{"formula": "GeSb2Se4", "sg": "No. 160", "xc": "HSEsol", "calculated electronic band gap [eV]": 0.5}
{"formula": "PtSn4", "sg": "No. 68", "case": "(110) facet, 5.6 Å film", "xc": "r2SCAN+rVV10", "calculated electronic band gap [eV]": 0.0, "measured": "bulk PtSn4 (orthorhombic PtSn4 type, Ccce): band gap = 0 eV (metallic, no gap)"}